First-principles data

compound  space group  case  functional  remark  computed min. direct gap [eV]  experiment
scheelite-type CaMoO4  I41/a  (110) biaxial strain, ε = -0.5%  vdW-DF-cx  -  3.565  unstrained CaMoO4 (tetragonal scheelite, I41/a): band gap = 3.79 eV (powder, UV-vis diffuse reflectance)
LaNbO4  P2/c  -  DFT-HSE06  -  5.211  LaNbO4 (C2/c): optical gap = 4.35 eV (from a fit that allows for excitons, at an unstated temperature, by diffuse reflectance, on a powder)
Ca2PtH4  I4/mmm  -  DFT-HSE06  -  1.087  -
Al4NP2As  Pmm2  -0.5% uniaxial strain along [001]  DFT-HSE06  -  1.594  -
Na2InScSeS3  Pm  -  PBE0  -  2.985  -
CsRb2NbSe3Te  Cm  -  HISS  -  2.930  -
Cd3S2Te  P63mc  -  DFT-HSE06  -  0.748  -
RbScZnBr6  P312  -  DFT-HSE06  -  4.287  -
CdHg2ZnTe4  Pmm2  -  GW (G0W0 from r2SCAN)  -  0.709  -
KGaGeBrCl5  P1  -  DFT-HSE06  -  4.022  -
ZnN6  C2  -  DFT-HSE06  -  5.308  -
SrSi2-type BaSi2  -  (001) biaxial strain, ε = +1.2%  DFT-r2SCAN  doubtful: the gap is so narrow that the bands may be crossed or inverted  0.170  BaSi2 (Pnma): smallest direct gap = 1.39 eV (film, 500 nm, 295 K, direct absorption edge from photocurrent spectrum)